Calculated properties

Ga3Hf5 (P63/mcm)
functional: r2SCAN
formation energy: -0.52 eV per atom
experiment: formation enthalpy -363.2 kJ/mol (298 K, direct synthesis calorimetry)

CsMo6Se7 (R-3)
functional: r2SCAN
formation energy: -0.75 eV per atom

Pb8Ti7GeO32 (Fmm2)
functional: HSE06
formation energy: -1.80 eV per atom

F3LiMg (R3c)
functional: r2SCAN
formation energy: -3.56 eV per atom

vanadyl arsenate (VO(AsO4)) (P4/n)
functional: r²SCAN+U
formation energy: -1.82 eV per atom

α-niobium dioxide (I41/a)
functional: r2SCAN
formation energy: -2.79 eV per atom
experiment: formation enthalpy -790 kJ/mol, or -2.73 eV/atom

Pd2SrZn2 (I4/mmm)
functional: r²SCAN+rVV10
formation energy: -0.54 eV per atom

GaHf2N (P63/mmc)
functional: HSE06
formation energy: -1.18 eV per atom

stannane (SnH4) (C2/c)
functional: rev-vdW-DF2
formation energy: 0.27 eV per atom

HfSbZr2 (I-4)
functional: r2SCAN
formation energy: -0.54 eV per atom

Cu17Sc2 (R-3m)
functional: r2SCAN
formation energy: -0.07 eV per atom

cobalt monoboride (CoB) (Cmcm), non-spin-polarized
functional: r2SCAN
formation energy: -0.27 eV per atom

Hf2N3Sm (P-3m1)
functional: r2SCAN
formation energy: -1.89 eV per atom

Sr2CaMoO6 (P21/c)
functional: r2SCAN
formation energy: -2.93 eV per atom

Nd3SbTe2 (Immm)
functional: r2SCAN
formation energy: -1.64 eV per atom

lead hexafluorozirconate (PbZrF6) (C2/m)
functional: r2SCAN
formation energy: -3.53 eV per atom

ordered Ba3.75Ca0.25OF6 (Cm)
functional: r2SCAN
formation energy: -3.90 eV per atom

zinc gallate spinel
functional: r²SCANh
formation energy: -2.04 eV per atom

S7Sc5 (C2/m)
functional: r2SCAN
formation energy: -2.16 eV per atom

Ag16Hg7MnSn8Se8S24 (Cm)
functional: r²SCAN+rVV10
formation energy: -0.31 eV per atom

GeSb2Se4 (R3m)
functional: r²SCAN+D4
formation energy: -0.23 eV per atom

ordered Cd0.9375Zn0.0625O (Im-3m)
functional: HSE06
formation energy: -1.04 eV per atom

B2FeY (Pnma)
functional: r2SCAN
formation energy: -0.42 eV per atom

Heusler Pd2TiAl (Fm-3m)
functional: r2SCAN
formation energy: -0.77 eV per atom